Within r²SCAN+rVV10, a (001)-oriented surface of Ag1 As1 In2 S2 (I-4m2) is found to have an ionization potential of 5.5 eV. The (211) surface of Lu2Mn2O7 (Fd-3m) was studied in r2SCAN, where its ionization potential equals 5.3 eV. A (101)-oriented surface of ramsdellite-type TiO2 was studied in r2SCAN, where its ionization potential equals 7.9 eV. When TiO2 (I41/amd) is measured, the ionisation energy is 8.07 eV ((101) face, photoelectron spectroscopy). The (0001) surface of GaSiSe (R-3m) was studied in r²SCAN+D4, where its ionization potential equals 5.7 eV.